Calculated properties

| formula | symmetry | case | lab value | functional | remark | result |
|---|---|---|---|---|---|---|
| TiO$_2$ (titanium dioxide) | Pnma | (001) slab, film thickness 9.0 Å | - | GGA-PBEsol | - | mean distance to the closest neighbouring atom 1.841 Å; vertical distance between the film's topmost and bottommost nuclei 7.752 Å; smallest interatomic separation 1.787 Å |
| Ge$_3$Si$_6$C | Cm | - | - | PET-OMat-S (machine-learned potential) | - | Voigt–Reuss–Hill shear modulus 61.48 GPa; aggregate Young's modulus Y (VRH) 149.4 GPa; ν$_{VRH}$ 0.215; H$_V$ (empirical estimate) 9.284 GPa; speed of sound (longitudinal, polycrystalline) 6.996 km s⁻¹; v$_t$ (polycrystal) 4.217 km s⁻¹ |
| theta-alumina (100) | C2/m | film thickness 5.7 Å | Al2O3 (phase not stated): electron affinity 1.92 eV | HSE06@PBE | - | electron affinity χ 2.3 eV |
| In4Ga2As5Sb | P3m1 | - | - | GGA-PBE | - | unit-cell parameter a 4.332 Å; c 21.22 Å |
| As$_2$Se$_3$ (arsenic triselenide) | - | freestanding sheet | - | DFT-LDA | doubtful: it relaxed to a cell whose proportions differ from the given one's by over 8% | electron affinity χ 3.8 eV |
| TaTiSi$_4$ | Amm2 | - | - | r2SCAN+rVV10 | - | DOS near E$_F$ (about ±0.4 eV) 0.389 states/eV per atom |
| Hf2ZrSeS5 | - | neutral Se-on-S antisite (site 2 of 3) in a sheet, 36-atom cell | - | HSE03 | - | VBM depth below vacuum 6.6 eV |
| AuCu3-type ScIn3 | Pm-3m | - | - | GGA-PBE | - | DOS near E$_F$ (about ±0.2 eV) 0.492 states/eV per atom |
| In2AlP2Sb | Imm2 | neutral P vacancy (next to 2 Al and 2 In), 30-atom cell | - | r2SCAN meta-GGA | - | mean outward displacement of first-shell atoms from the defect site -0.271 Å; maximum host-atom displacement 0.646 Å |
| Ga2TeSe | - | sheet | - | SevenNet-0 (machine-learned potential) | - | mixing energy relative to isostructural GaTe and GaSe sheets 1.414 meV per atom |
| FeCr$_4$CuS$_8$ | F$\bar{4}$3m | - | ordered moment 3.06 μB (powder, for Fe, neutron diffraction) | GGA-PBEsol | not the ground state | DOS near E$_F$ (about ±0.4 eV) 0.582 states/eV per atom; spin polarization ratio near the Fermi energy 5.77 %; largest single-site spin moment (m$_{max}$) 2.743 μ_B |
| Al$_4$Ni (001) | I4/m | film thickness 7.7 Å | - | revPBE | doubtful: it includes the strain energy of another functional's geometry | surface energy γ 0.8 J/m2 |
| Cr$_2$AsSb | Pmn2$_1$ | - | - | DFT-LDA | - | DOS near E$_F$ (about ±0.2 eV) 0.523 states/eV per atom; spin polarization ratio near the Fermi energy -20.51 %; largest single-site spin moment (m$_{max}$) 2.759 μ_B |
| NbSbF | R3m | - | - | GGA-PBEsol | - | volume 20 Å^3/atom |
| KAgBr2 | P-3m1 | - | - | PBE+D3 | doubtful: it includes the strain energy of another functional's geometry | E$_f$ -1.2 eV per atom |
| Zn$_2$PdTi (110) | P4/mmm | film thickness 8.5 Å | - | GGA-PBEsol | - | E$_{vac}$ − E$_F$ 4.4 eV |